formula	symmetry	case	theory	calculated lowest direct band-gap energy E_dir [eV]	experiment
hexagonal zinc selenide	-	+3% (0001) biaxial strain	GW (G₀W₀@PBE)	2.156	unstrained ZnSe (wurtzite, P63mc): band gap = 2.8 eV
1T-hafnium diselenide	-	-	PBE0@PBE	2.927	smallest direct gap = 2.02 eV (1T, reflectivity)
YAl₃O₆	No. 146	under uniaxial strain of -3.6% in the [0001] direction	HSE06@PBE	6.769	-
calcium titanate	No. 221	same cell size and shape as CaSnO₃	PBE0	4.308	unstrained CaTiO3 (orthorhombic perovskite, Pnma): smallest direct gap = 3.5 eV (Gamma-Gamma, approximate)
CdPbSSe	R3m	-	PBE0@PBE	1.984	-
CdHgZnS₃	No. 156	-1% (0001) biaxial strain	PBE0@PBE	2.073	-
InAl2P3	P3m1	-3.6% biaxial strain in the (0001) plane	hybrid DFT (HSE06)	2.549	-
HgBe₃S₃Se	No. 156	-	HSE06@PBE	0.998	-
KAg₂PS₄	No. 121	pressure: 2 GPa	PBEsol+D3	1.114	-
InGaAl₂N₄	No. 111	under +2.25% shear between [110] and [001]	HSE06@PBE	3.100	-
Li₂TaSbO₆	No. 146	under +4.5% shear between [0001] and [112̄0]	HSE06@PBE	5.208	-
potassium hexafluorogermanate	No. 164	under uniaxial strain of +1% in the [0001] direction	DFT-PBE	6.140	-
NaGaSTe	No. 160	-	DFT-PBE	0.952	-
Sn₂ZnO₃	No. 35	-	PBEsol+D3(BJ)	1.498	-
barium antimonate	No. 162	+1.6% (0001) biaxial strain	PBE0@PBE	5.130	-
wurtzite ZnS	P63mc	-	HSE06@PBE	3.378	band gap = 3.91 eV (2H, 2 K, gap at Gamma)
half-Heusler LuNiSb	F-43m	-	DFT-PBEsol	1.230	-
chalcopyrite copper gallium telluride	-	-0.8% (001) biaxial strain	PBE0	1.758	unstrained CuGaTe2 (I-42d): band gap = 1.24 eV (at about 300 K)
zinc sulfate	No. 216	pressure: 1.5 GPa	HSE06@PBE	6.400	-
In₂GaAlP₄	No. 8	-	DFT-PBE	1.097	-
ScLuO3	R-3c	on the lattice of YLuO3	DFT-PBEsol	2.684	-
Cd₃S₂Se	No. 156	-	HSE06@PBE	1.526	-
HfSSe	No. 156	-	hybrid DFT (HSE06)	2.383	-
gallium nitride	-	under uniaxial strain of +2% in the [11̄00] direction	GW (G₀W₀@PBE)	2.386	unstrained GaN (P63mc): band gap = 3.4 eV (bulk)
ordered Ga₀.₁₂₅Al₀.₈₇₅N	No. 156	-	DFT-PBEsol	3.393	-
Rb₄PtPdC₄	No. 164	-3% (0001) biaxial strain	DFT-PBEsol	1.389	-
scandium tantalate	No. 65	-2% (100) biaxial strain	GW (G₀W₀@PBE)	4.123	-
MoSTe	No. 160	-	GW (G₀W₀@PBEsol)	1.597	-
ordered Mg₀.₇₅Zn₀.₂₅O	No. 221	pressure: 20 GPa	GW (G₀W₀@PBE)	6.646	-
In₂AlN₃	No. 12	-	DFT (r2SCAN)	1.753	-
K2ClBr	R-3m	+2.25% biaxial strain in the (0001) plane, other dimensions held	DFT-PBEsol	4.448	-
K3NaCr2O8	P-3m1	at 3 GPa	revPBE	2.956	-